Crystal, Symmetry, Functional, Remark, Bulk elastic modulus [GPa], experimental value
LiAuP₂ (lithium gold phosphide), C2/m, PET-OMat-S (machine-learned potential), -, 37, -
Ba₂Ca₂P₂O, I4/mmm, r²SCAN, -, 53, -
NaAgF₂ (sodium silver fluoride), C2/m, SevenNet-l3i5 (machine-learned potential), -, 37, -
W₂RuIr₄Cu intermetallic, P3m1, MACE-MPA-0 (machine-learned potential), -, 307, -
BeHg₃Te₄ (beryllium mercury telluride), Amm2, GGA-PBEsol, -, 44, -
ScAl₂GaO₆ (scandium aluminum gallium oxide), R3, GGA-PBEsol, -, 217, -
Ca₄Zn₂N₂BiSb, I4/mmm, PET-OMAD-S (machine-learned potential), -, 69, -
LaCoBN, P4/nmm, MACE-MPA-0 (machine-learned potential), -, 144, -
Cu4ICl3, P-43m, GFN1-xTB (tight binding), -, 57, -
CdMg₂Zn₂O₅ (cadmium magnesium zinc oxide), C2, MACE-MPA-0 (machine-learned potential), -, 107, -
HfTi₇N₈ (hafnium titanium nitride), C2/m, GFN1-xTB (tight binding), -, 226, -
LiCd₂GaSe₄ (lithium cadmium gallium selenide), I4̄2m, r²SCAN, -, 45, -
BaSc₂S₃ (barium scandium sulfide), P3̄m1, GGA-PBEsol, -, 82, -
Au₄Li₂Pd intermetallic, Immm, GGA-PBEsol, -, 118, -
Ru₂Cu₇Al₃ intermetallic, P3m1, GGA-PBEsol, -, 170, -
In₂AlPSb₂, I4̄m2, GGA-PBEsol, -, 53, -
HfTiRh₂Si₂ (hafnium titanium rhodium silicide), Pmn2₁, r²SCAN, -, 202, -
TiPtNiZn intermetallic, I4̄m2, GGA-PBEsol, -, 198, -
Hf₃TiZr₄O₄ (hafnium titanium zirconium oxide), P3m1, GGA-PBEsol, -, 181, -
MoZnInF6, P312, GGA-PBEsol, -, 36, -
WCo₃Al₂ intermetallic, P4/mmm, EAM (force field), doubtful: it relaxed to a cell whose proportions differ from the given one's by over 8%, 122, -
HgZn3Te4, Pmm2, PET-OMat-S (machine-learned potential), -, 40, -
AgAlSiSe4, I-4, r²SCAN, -, 38, -
Sr₂CaPdAl₃Ge₂, Amm2, HSE, -, 60, -
NaIn2BiI6, R3, HISS, -, 12, -
CrPt₅ intermetallic, P6̄2m, PET-OMat-S (machine-learned potential), -, 219, -
Pt₂Te₂Se₅S₃, P1, r²SCAN+D3(BJ), -, 31, -
BaSr₅Pd₄Cd₄ intermetallic, C2, PET-OMat-S (machine-learned potential), -, 33, -
Ni₄Co₂AuIn₃ intermetallic, Pm, MACE-MPA-0 (machine-learned potential), -, 93, -
Zn3Al5, R-3m, GGA-PBEsol, -, 84, -
Pd₄BiAs₃ (palladium bismuth arsenide), Imm2, PET-MAD-S 1.6 (machine-learned potential), -, 110, -
wurtzite InAs, P63mc, GGA-PBEsol, -, 56, InAs (F-43m): bulk modulus = 57.9 GPa (from measured elastic constants)